Formula, Space group, Case, Theory, Remark, Mean atomic volume [Å³/atom], observed
HfSnSiGeO7, P1, -, MACE-MPA-0 (machine-learned potential), -, 13.6, -
YCaSe2, P4/mmm, -, PET-OMAD-S (machine-learned potential), -, 23.7, -
orthorhombic nickel monogermanide, -, under uniaxial strain of +1% in the [001] direction, PET-OMAD-S (machine-learned potential), -, 13.2, unstrained NiGe (Pnma): volume 13.40 Å³/atom (diffraction)
ZrCs2Br5I, I4mm, biaxially strained by +0.8% in the (100) plane, SevenNet-l3i5 (machine-learned potential), -, 41.3, -
ordered AgBr0.2I0.8, I4/mmm, biaxially strained by +1% in the (110) plane, AM05, -, 27.4, -
Na2TaBiO6, R3, +0.8% biaxial strain in the (0001) plane, rev-vdW-DF2, -, 12.8, -
ordered InTe0.5Se0.5, P1, -, rVV10, -, 31.0, -
NbTiZrN3, P312, -, hybrid DFT (HSE06), -, 10.9, -
Zr2O, P-3m1, -, revTPSS, -, 16.0, -
barium zinc oxide, P3121, under uniaxial strain of -1% in the [1-100] direction, DFT (r2SCAN), -, 16.7, unstrained BaZnO2 (P3121): volume 17.00 Å³/atom (diffraction)
ordered In0.75Al0.25P0.75Sb0.25, R3m, -, PET-OMAD-S (machine-learned potential), -, 26.1, -
BiInO4, Cmmm, biaxially strained by -0.75% in the (001) plane, HISS, -, 12.8, -
HgCd5STe5, P3m1, -, DFT-PBEsol, -, 32.6, -
PbSnSSe, R3m, -, DFT-PBEsol, -, 26.0, -
LuSbSe, I4/mmm, -, optB88-vdW, -, 25.1, -
rock salt burnt lime, -, at p = 8 GPa, DFT-PBEsol, -, 12.8, CaO (Fm-3m) at ambient pressure: volume 13.91 Å³/atom (diffraction)
WSi3O8, Immm, -, DFT (r2SCAN), -, 8.7, -
CuV3, Cmmm, -, DFT (r2SCAN), -, 12.8, -
MgSr2Sb2, Cmc21, -, WC, -, 33.4, -
NiZr2As4, P-4m2, -, PET-OMat-S (machine-learned potential), -, 18.2, -
Ga3Al2N4P, Imm2, -, DFT-PBEsol, -, 12.5, -
manganese monotelluride, F-43m, -, TM, not the ground state, 31.0, MnTe (P63/mmc): volume 25.08 Å³/atom (diffraction)
RbF2, I4/mmm, under uniaxial strain of +2% in the [100] direction, MS-PBEl, -, 21.7, -
W2Hf2N3, Imm2, -, DFT (r2SCAN), -, 12.0, -